First-principles data

| Formula | Symmetry | Case | Method | Remark | Result | measured |
|---|---|---|---|---|---|---|
| rhombohedral ScY3O6 | R-3, #148 | - | hybrid DFT (HSE06) | - | calculated Eg (direct) 6.23 eV; ρ 4.83 g/cm³; decomposition energy (negative if stable) -5 meV atom⁻¹ | - |
| monoclinic HgCu2SiTeS3 | Cm, #8 | - | hybrid DFT (HSE06) | - | calculated Eg (direct) 1.34 eV; calculated band gap with SOC 1.24 eV; ρ 5.58 g/cm³; decomposition energy (negative if stable) 82 meV atom⁻¹ | - |
| monoclinic Na2B7C2N4H3 | Pm, #6 | - | hybrid DFT (HSE06) | - | calculated Eg (direct) 2.67 eV; ρ 1.92 g/cm³; decomposition energy (negative if stable) 42 meV atom⁻¹ | - |
| triclinic Al2Mg4CaLi2N6 | P-1, #2 | - | hybrid DFT (HSE06) | - | calculated Eg (direct) 3.50 eV | - |
| cubic TbNaS2 | Fd-3m, #227 | - | hybrid DFT (HSE06) | 4f levels left out | calculated Eg (direct) 3.00 eV | - |
| K2Sn2O3 | I213 | - | hybrid DFT (HSE06) | - | calculated Eg (direct) 1.95 eV; calculated band gap with SOC 1.82 eV; ρ 4.05 g/cm³; decomposition energy (negative if stable) -49 meV atom⁻¹ | K2Sn2O3 (rhombohedral, R-3m): density 3.98 g/cm³ |
| ThSiC2 | P21/c | no spin | DFT (r2SCAN) | - | calculated Eg (direct) 0.71 eV | - |
| orthorhombic Zn2MgCl6 | Pmmn, #59 | - | hybrid DFT (HSE06) | - | calculated Eg (direct) 5.63 eV | - |
| BaMgGeO4 | P63 | - | hybrid DFT (HSE06) | - | calculated Eg (direct) 5.48 eV | - |
| monoclinic W3TaNaO12 | C2/c, #15 | - | hybrid DFT (HSE06) | - | calculated Eg (direct) 4.58 eV; ρ 5.76 g/cm³; decomposition energy (negative if stable) 13 meV atom⁻¹ | - |
| rhombohedral Gd8PbO13 | R-3m, #166 | - | hybrid DFT (HSE06) | - | calculated Eg (direct) 3.26 eV | - |
| orthorhombic MnCuCs2Se2S2 | Fdd2, #43 | - | hybrid DFT (HSE06) | - | calculated Eg (direct) 0.82 eV; calculated band gap with SOC 0.75 eV | - |
| As2Se3 | C2 | - | HSE06+D3 | - | calculated Eg (direct) 1.34 eV; calculated band gap with SOC 0.91 eV; ρ 5.30 g/cm³; decomposition energy (negative if stable) 16 meV atom⁻¹ | As2Se3 (amorphous): optical gap 1.8 eV (approximate); As2Se3 (monoclinic, P21/c): density 4.85 g/cm³ (single crystal, 293 K); As2Se3 (phase not stated): smallest direct gap 2.2 eV (single crystal, optical absorption and photoconduction) |
| dolomite-type SrSnB2O6 | R-3, #148 | - | hybrid DFT (HSE06) | - | calculated Eg (direct) 6.37 eV | - |
| AgInSi2As4 | I-4 | - | hybrid DFT (HSE06) | - | calculated Eg (direct) 0.90 eV | - |
| rhombohedral AgYO2 | R-3m, #166 | - | DFT (r2SCAN) | - | calculated Eg (direct) 3.53 eV | - |
| Zr3MoN6 | Ia-3 | - | DFT (r2SCAN) | - | calculated Eg (direct) 1.06 eV | - |
| orthorhombic Zn2NH2F3 | Pmn2_1, #31 | - | hybrid DFT (HSE06) | - | calculated Eg (direct) 5.33 eV; ρ 3.59 g/cm³; decomposition energy (negative if stable) 8 meV atom⁻¹ | - |
| orthorhombic Ti2ZrO6 | Pnma, #62 | - | hybrid DFT (HSE06) | - | calculated Eg (direct) 4.65 eV; ρ 4.99 g/cm³ | Ti2ZrO6 (srilankite, Pbcn): density 4.77 g/cm³ |
| cobalt(II) chromite spinel | - | - | r2SCAN+U | - | calculated Eg (direct) 2.67 eV | band gap 2.5 eV (single crystal, 10 K, optical conductivity onset from reflectivity) |
| defect chalcopyrite mercury gallium sulfide | - | - | hybrid DFT (HSE06) | - | calculated Eg (direct) 2.70 eV; calculated band gap with SOC 2.68 eV | smallest direct gap 2.85 eV (single crystal, 300 K, approximate, onset of direct transitions, Schottky barrier photosensitivity spectrum), band gap 2.79 eV (thiogallate, 300 K, indirect, optical) |
| monoclinic Cs7AsTe2 | P2/m, #10 | - | hybrid DFT (HSE06) | - | calculated Eg (direct) 0.90 eV; calculated band gap with SOC 0.88 eV | - |
| Al7TiV7BO28 | P1 | - | hybrid DFT (HSE06) | - | calculated Eg (direct) 2.49 eV; ρ 3.65 g/cm³; decomposition energy (negative if stable) 73 meV atom⁻¹ | - |
| orthorhombic Cs2GeAs2 | Ibam, #72 | - | hybrid DFT (HSE06) | - | calculated Eg (direct) 1.92 eV; calculated band gap with SOC 1.62 eV | - |